Within DFT (r2SCAN), lithium zinc vanadate (Cmcm, orthorhombic) is found to have a volume of 10.7 Å³/atom.
A (110)-oriented surface of rhodium dihydride (Fm-3m, cubic) was studied in r²SCAN+rVV10, where its work function equals 4.72 eV.
Within DFT (r2SCAN), a (112)-oriented surface of La3Tl5 (Cmcm, orthorhombic) is found to have a surface energy of 0.82 J/m2.
A (001)-oriented surface of NaHf4Tc3Au2 (P4/mmm, tetragonal) was studied in DFT (r2SCAN), where its surface energy equals 0.57 J/m2.
Ga2O3 grown in a hydrogen ambient (10^0 bar, 750 °C, anion share 1) with Mg at a doping level of 10^16.3 cm⁻³ and given a post-growth anneal at 750 °C was studied in our DFT code (r²SCAN) (remark: hydrogen from H2 or its compound with the anion, whichever gives it the lower chemical potential), where its acceptor level equals 0.385 eV.
Ca2ErCuH2 (P4mm) was studied in DFT (r2SCAN) (remark: 4f moments left out), where its largest atomic moment equals 0.04 μB, its magnetisation equals 0.03 T and its size of the spin polarisation at Fermi level equals 9 %.
Within DFT (r2SCAN), mercury indium selenide (P-42m, tetragonal) is found to have a volume of 29.4 Å³/atom. Experimentally, HgIn2Se4 (I-4) has a volume of 28.00 Å³/atom (diffraction).
Within DFT (r2SCAN), Y10Mg11In12O44 (P-1, triclinic) is found to have an energy above competing phases of 50 meV/atom.
a 4H-SiC crystal grown in hydrogen (10^−1 bar, 1300 °C, anion share 1) with Al incorporated at 10^17.2 cm⁻³ and then heat-treated at 1200 °C was studied in HSE06 defect energies in mass action (remark: hydrogen from H2 or its compound with the anion, whichever gives it the lower chemical potential; an upper limit), where its log10 of the compensating charge per cm³ equals 12.
Within a learned potential, on slabs that it relaxed and DFT didn't, ErCuH (R-3m) (face: (0 0 1)) is found to have a mean surface energy of the equilibrium shape, from slabs that a learned potential relaxed and DFT didn't of 1.15 J/m², a share of the equilibrium shape on its main form of face, from slabs that a learned potential relaxed and DFT didn't of 38 %, a flatness of the equilibrium shape, from slabs that a learned potential relaxed and DFT didn't of 1.2, an elongation of the equilibrium shape, from slabs that a learned potential relaxed and DFT didn't of 1, a sphericity of the equilibrium shape, from slabs that a learned potential relaxed and DFT didn't of 0.95 and a share of the equilibrium shape on {001}, from slabs that a learned potential relaxed and DFT didn't of 14 %.
Within r²SCAN (on a learned potential's structures, which DFT didn't relax again where its forces were small, with any size correction from that potential's own relaxations), Na2NiO2 (Cmc21) (ion: Na, by: vacancy, directions: 1) is found to have a migration barrier for Na by vacancies of 0.05 eV.
A (110)-oriented surface of lutetium oxide fluoride (F-43m, cubic) was studied in DFT (r2SCAN), where its surface energy equals 1.13 J/m2.
CAN-type AlPO4 at 440 K and 3 bar (10% SF6 in N2) was studied in VASP (PBE-TS), where its selectivity equals 432.
A (0001)-oriented surface of Y2Hf4Mo9Re3 (P-3m1, trigonal) (another cut) was studied in DFT (PBE), where its surface energy equals 2.09 J/m2.
Within DFT (r2SCAN), interstitial H in CaY2Pd2 (C2/m, monoclinic) is found to have a binding energy of one added H atom of 1.06 eV and a volume that one added H atom takes up of -0.7 Å³.
CaSc2Se4 (Pnma, orthorhombic) was studied in r²SCAN+rVV10, where its energy of formation equals -2.07 eV/atom.
575 °C-grown Ge with 10^18.1/cm³ Ga doping was studied in our DFT code (r²SCAN) (remark: an upper limit), where its log10 of the compensating charge per cm³ equals 12.
Pd2ZrAl (R-3m, rhombohedral) was studied in DFT (r2SCAN), where its volume equals 17.0 Å³/atom.
Within our DFT code (r²SCAN, Freysoldt), three-coordinated O vacancy next to Zr and Al dopants in the polar phase of HfO2 (Δμ(O) = −2 eV) is found to have a depth of the first electron of 1.71 eV, a relaxation energy of the first electron of 1.04 eV and a binding energy of 1.22 eV.
potassium tetraselenoantimonate (R3c, rhombohedral) was studied in r²SCAN+rVV10, where its energy of formation equals -1.03 eV/atom.
MnPtGe (Pnma, orthorhombic) was studied in DFT (r2SCAN), where its net moment equals 0.00 μB/atom. Measurements on MnPtGe (P-62c) find a saturation moment per atom of 1.1 μB (powder, 1.8 K, SQUID magnetometry).
ScSn2 (I41/amd, tetragonal) was studied in DFT (r2SCAN), where its density equals 6.58 g/cm³, its energy above competing phases equals 46 meV/atom, its cohesive energy equals 3.94 eV/atom and its states at Fermi level equals 0.43 per eV per atom.
The (11-21) surface of DyRhSn (P-62m) was studied in RPBE, where its energy of CH4's fragments side by side in RPBE equals 0.32 eV.
CrSi2-type HfSn2 was studied in DFT (r2SCAN), where its density equals 10.34 g/cm³, its energy above competing phases equals -2 meV/atom, its cohesive energy equals 4.56 eV/atom and its states at Fermi level equals 0.38 per eV per atom.